Computed values

Task: estimate the DFT (r2SCAN) result for CoNi4Zn2Si8 (space group I4/m).
Answer: shear modulus 55 GPa and Young's modulus 149 GPa

Q: What does DFT (r2SCAN) give for BiTa3S6 (space group P-62m)?
A: The shear modulus is 49 GPa and the Young's modulus is 122 GPa.

Task: estimate the DFT (r2SCAN) result for TiGeO4 (space group Cmmm).
Answer: shear modulus 134 GPa and Young's modulus 338 GPa

Q: What does DFT (r2SCAN) give for ZnB4N4 (space group P-3m1)?
A: The shear modulus is 80 GPa and the Young's modulus is 195 GPa.

Task: estimate the DFT (r2SCAN) result for δ-aluminum oxyhydroxide (space group Pmn21).
Answer: shear modulus 147 GPa and Young's modulus 344 GPa
Experimentally, it has a shear modulus of 145.2 GPa (single crystal, Brillouin scattering).

Task: estimate the r²SCAN+rVV10 result for the zinc beryllium telluride ZnBeTe2 (space group Pna21).
Answer: shear modulus 33 GPa and Young's modulus 82 GPa

Task: estimate the DFT (r2SCAN) result for intermetallic Pa5Ni4In (space group P4/m).
Answer: shear modulus 48 GPa and Young's modulus 127 GPa

Q: What does r²SCAN+U give for TlPb3Cu2GaSiO8 (space group P-1)?
A: The shear modulus is 14 GPa and the Young's modulus is 34 GPa.

Q: What does DFT (r2SCAN) give for Zr2O3S (space group Pcca)?
A: The shear modulus is 92 GPa and the Young's modulus is 237 GPa.

Task: estimate the DFT (r2SCAN) result for the palladium boride Pd2B (space group Pbcn).
Answer: shear modulus 49 GPa and Young's modulus 134 GPa

Task: estimate the DFT (r2SCAN) result for AlSi3O3N3 (space group Amm2).
Answer: shear modulus 78.1 GPa and Young's modulus 195 GPa

Q: What does r²SCAN+rVV10 give for Hf2Nb5Te2 (space group I4/mmm)?
A: The shear modulus is 40 GPa and the Young's modulus is 103 GPa.

Task: estimate the DFT (r2SCAN) result for Nb2TiCaBa4O12 (space group Fd-3m).
Answer: shear modulus 86 GPa and Young's modulus 215 GPa

Task: estimate the DFT (r2SCAN) result for BeCo2N2 (space group Pm).
Answer: shear modulus 103 GPa and Young's modulus 257 GPa

Q: What does r²SCAN+rVV10 give for the mercury tantalum sulfide HgTaS2 (space group R-3m)?
A: The shear modulus is 20 GPa and the Young's modulus is 52 GPa.

Q: What does DFT (r2SCAN) give for intermetallic La3Cu3Bi4 (space group I-43d)?
A: The shear modulus is 44 GPa and the Young's modulus is 109 GPa.

Q: What does DFT (r2SCAN) give for Ca3NdTbTe3Se2 (space group R3m)?
A: The shear modulus is 29 GPa and the Young's modulus is 74 GPa.

Q: What does r²SCAN+rVV10 give for the sodium copper aluminum telluride NaCuAl2Te4 (space group P21/m)?
A: The shear modulus is 12 GPa and the Young's modulus is 31.1 GPa.

Task: estimate the DFT (r2SCAN) result for Tb3PSe2 (space group Immm).
Answer: shear modulus 52 GPa and Young's modulus 130 GPa

Q: What does DFT-PBEsol give for intermetallic ScIr2Al (space group Fm-3m)?
A: The shear modulus is 116 GPa and the Young's modulus is 294 GPa.

Q: What does DFT (r2SCAN) give for PtRe2O6 (space group P-31m)?
A: The shear modulus is 148 GPa and the Young's modulus is 374 GPa.

Task: estimate the DFT (r2SCAN) result for the manganese iron sulfide MnFeS2 (space group P-3m1).
Answer: shear modulus 46 GPa and Young's modulus 118 GPa

Task: estimate the r²SCAN+rVV10 result for PtSn3Se4S4 (space group P-3m1).
Answer: shear modulus 22 GPa and Young's modulus 55 GPa

Task: estimate the r²SCAN+rVV10 result for SnZn2SeSCl4 (space group Pmm2).
Answer: shear modulus 12 GPa and Young's modulus 30 GPa